First-principles data

## Rb2NiCl5 (space group #107), (100) surface, d_slab = 17.6 Å
hybrid DFT (HSE06) results
largest spin moment on one atom: 0.974 μB

## MgMnF4 (space group #15), (010) surface, d_slab = 10.8 Å
r²SCAN+rVV10 results
largest spin moment on one atom: 4.412 μB

## perovskite NaFeF3, (100) surface, d_slab = 11.3 Å
DFT (r2SCAN) results
largest spin moment on one atom: 3.547 μB

## Sc5Co4Sn (space group #123), (110) surface, d_slab = 8.7 Å
hybrid DFT (HSE06) results
remark: doubtful
largest spin moment on one atom: 1.596 μB

## Mn2Cr3GaS8 (space group #166)
BLYP results
largest spin moment on one atom: 3.907 μB

## BaCoF6 (space group #166)
r²SCAN+SOC results
largest spin moment on one atom: 3.457 μB
largest orbital moment on one atom, in size: 0.038 μB

## hexagonal Gd2O2S
PBEsol+SOC results
largest spin moment on one atom: 6.736 μB
largest orbital moment on one atom, in size: 0.018 μB
expt.: ordered moment = 6.78 μB (powder, for Gd, 1.8 K, magnetisation plateau above 12 T)

## NaTl2CrCl6 (space group P-3m1), (11-20) surface, 10.3 Å film
HISS results
largest spin moment on one atom: 2.899 μB

## Mg2VO3 (space group #71)
MS1 results
largest spin moment on one atom: 2.538 μB

## PuOI (space group #129)
rev-vdW-DF2 results
largest spin moment on one atom: 4.996 μB

## Ba2Fe2OS2F2 (space group I4/mmm)
HISS results
largest spin moment on one atom: 3.540 μB

## CaCr2HfO6 (space group #146)
r²SCAN+rVV10 results
largest spin moment on one atom: 2.504 μB

## CrClBr2 (space group #12), nanosheet, thickness 1 layer
DFT (LDA) results
largest spin moment on one atom: 3.017 μB

## CaIn2SnO6 (space group #146), neutral indium-site vacancy (V_In) (site 1 of 2), supercell size: 30 atoms
DFT (r2SCAN) results
remark: doubtful: the cell, or its vacuum, may be too small for this result
largest spin moment on one atom: 0.827 μB

## Co2Ge3O8 (space group #12), aluminum-for-germanium substitution (Al_Ge) (site 2 of 2), on 1 of 6 sublattice sites
DFT (r2SCAN) results
remark: doubtful: the run may have ended in a false, metastable or unconverged electronic or spin state
largest spin moment on one atom: 2.699 μB

## EuTaO4 (space group C2/c)
hybrid DFT (HSE06) results
largest spin moment on one atom: 5.964 μB